First-principles data

We ran PBE0 on cubic perovskite strontium metagermanate and found that its rigidity modulus μ of the isotropic aggregate is 136 GPa, its isotropic Young's modulus is 331 GPa, its isotropic Poisson's ratio is 0.218, its c$_{11}$ is 335 GPa, its c$_{12}$ is 126 GPa and its c$_{13}$ is 126 GPa.

Experimentally, MnPSe3 (R-3) has a = 6.387, c = 19.996 Å (rhombohedral layered van der Waals, hexagonal setting, diffraction). We ran r²SCAN0 on manganese selenophosphate (space group R-3, #148) and found that its a is 6.406 Å and its unit-cell edge length c is 21.100 Å.

Experimentally, Be4B (P4/nmm) has a = 3.365, c = 7.05 Å (tetragonal). We ran r²SCAN+rVV10 on Be4B (space group P4/nmm) and found that its a is 3.347 Å and its unit-cell edge length c is 6.997 Å.

When CaWO4 (I41/a) is measured, the bulk modulus is 77 GPa (scheelite, powder, high-pressure X-ray diffraction). We ran r2SCAN meta-GGA on scheelite calcium wolframate and found that its B$_0$ is 84 GPa.